Calculated properties

We ran DFT-HSE06 on ordered Mg0.5Zn0.5O [P4/mmm] (+1.6% biaxial strain in the (110) plane) and found that its calculated E_g^dir is 4.440 eV. Experiment gives Mg0.5Zn0.5O (alloy, P63mc) a band gap of 4.5 eV (film).
When LiF [Fm-3m] (+3% uniaxial strain along [001], other dimensions held) is calculated with HSE06@PBE, the calculated E_g^dir is 11.10 eV. Experimentally, unstrained LiF (Fm-3m) has a band gap of 13.7 eV (single crystal, optical absorption).
When clausthalite (PbSe) (+1.2% uniaxial strain along [001]) is calculated with GW (G₀W₀@PBEsol), the calculated E_g^dir is 0.623 eV. As measured, unstrained PbSe (rocksalt, Fm-3m) has a smallest direct gap of 0.29 eV (300 K, direct).
We ran GW (G₀W₀@PBE) on antifluorite Li2Te [Fm-3m] (+2.4% uniaxial strain along [111], other dimensions held) and found that its calculated E_g^dir is 4.491 eV.
We ran PBE0 on Al2GaN3 [P3m1] and found that its calculated E_g^dir is 5.044 eV. In experiments on Al2GaN3 (alloy, P63mc), the band gap is 4.87 eV (film, optical transmittance and reflectance).
We ran r²SCANh on Na2Te [Fm-3m] and found that its calculated E_g^dir is 3.183 eV.
We ran GW (G₀W₀@PBE) on ferroselite (FeSe2) (at 2 GPa) and found that its calculated E_g^dir is 0.985 eV.
When vacancy-ordered double perovskite Cs2PtBr6 [Fm-3m] is calculated with HSE06@PBE, the calculated E_g^dir is 2.396 eV. In the lab, it shows an optical gap of 1.88 eV (powder).
When AlBN2 [Pm] (+1.8% shear strain between [010] and [100]) is calculated with GW (G₀W₀@PBE), the calculated E_g^dir is 4.572 eV.
When ordered Ga0.5Al0.5N [R-3m] is calculated with PBE0@PBE, the calculated E_g^dir is 4.921 eV.
When Al2InPAs2 [I-4m2] (+1.5% biaxial strain in the (001) plane) is calculated with GW (G₀W₀@PBE), the calculated E_g^dir is 1.933 eV.
When zinc-blende GaP [F-43m] (-1% biaxial strain in the (001) plane) is calculated with DFT-PBEsol, the calculated E_g^dir is 1.853 eV. When unstrained GaP (zincblende, F-43m) is measured, the smallest direct gap is 2.8 eV (Γ15v to Γ1c).
We ran PW91 on AlInO3 [R3m] (+2.4% biaxial strain in the (0001) plane, other dimensions held) and found that its calculated E_g^dir is 1.735 eV.
When ordered Ge0.5Si0.5C [R3m] (+2.4% biaxial strain in the (0001) plane, other dimensions held) is calculated with SCAN, the calculated E_g^dir is 2.165 eV.
We ran HSE06@PBE on ordered GaP0.5As0.5 [P3m1] and found that its calculated E_g^dir is 1.617 eV. Experimentally, GaP0.5As0.5 (alloy, F-43m) has a smallest direct gap of 2.04 eV (polycrystal, 1e+17 carriers per cm³, 300 K, electroreflectance).
When LaSCl [P4/nmm] is calculated with HSE06@PBE, the calculated E_g^dir is 2.057 eV.
We ran DFT-PBE on GaBP2 [P3m1] (+3% biaxial strain in the (0001) plane, other dimensions held) and found that its calculated E_g^dir is 0.775 eV.
We ran HSE06@PBE on fluorite CdF2 (+2.4% biaxial strain in the (001) plane) and found that its calculated E_g^dir is 5.482 eV. As measured, unstrained CdF2 (Fm-3m) has a smallest direct gap of 8.4 eV.
We ran GW (G₀W₀@PBE) on zinc-blende GaAs (+1.5% biaxial strain in the (001) plane) and found that its calculated E_g^dir is 1.087 eV. Experiment gives unstrained GaAs (F-43m) a band gap of 1.43 eV (bulk).
When ScInGaN3 [P3m1] is calculated with rSCAN, the calculated E_g^dir is 2.220 eV.
When CdBeSeTe [P3m1] is calculated with HSEsol, the calculated E_g^dir is 1.147 eV.
We ran r²SCAN0 on Bi2Mg2Sr [P-3m1] and found that its calculated E_g^dir is 2.157 eV.
We ran DFT-HSE06 on cubic Mg2Si (-2.25% uniaxial strain along [110], other dimensions held) (remark: doubtful: the step to a band edge, which was taken from another method's bands, may not hold here) and found that its calculated E_g^dir is 2.590 eV. As measured, unstrained Mg2Si (antifluorite, Fm-3m) has a smallest direct gap of 2.27 eV (E0 transition at k = 0, tentative assignment, electroreflectance).
We ran GW (G₀W₀@PBE) on GaBNP [P3m1] (+2.4% biaxial strain in the (0001) plane) and found that its calculated E_g^dir is 1.373 eV.
When zinc-blende ZnS [F-43m] (-0.5% uniaxial strain along [111]) is calculated with HSE06@PBE, the calculated E_g^dir is 3.388 eV. In experiments on unstrained ZnS (zincblende, F-43m), the band gap is 3.66 eV (300 K).
When hexagonal Na3Sb [P63/mmc] is calculated with GW (G₀W₀@PBE), the calculated E_g^dir is 0.999 eV. When it is measured, the band gap is 1.1 eV (hexagonal, Na3As type, n-type).
We ran HSE06@PBE on sphalerite-type CdSe (-0.8% uniaxial strain along [001]) and found that its calculated E_g^dir is 1.353 eV. When unstrained CdSe (zincblende, F-43m) is measured, the band gap is 1.68 eV (300 K, direct).
When rutile MgF2 (at 6 GPa) is calculated with HSE06@PBE, the calculated E_g^dir is 9.672 eV. Experiment gives MgF2 (P42/mnm) at ambient pressure a band gap of 12.2 eV.
We ran DFT-PBEsol on Ba2NH [R-3m] (+1% biaxial strain in the (0001) plane) and found that its calculated E_g^dir is 1.266 eV.
We ran HSE06@PBE on HfSiC2 [R3m] (+2% uniaxial strain along [0001], other dimensions held) and found that its calculated E_g^dir is 2.098 eV.
We ran DFT-HSE06 on ScAlN2 [R-3m] and found that its calculated E_g^dir is 3.921 eV.
We ran DFT-HSE06 on ZnHg2S3 [P3m1] and found that its calculated E_g^dir is 0.678 eV.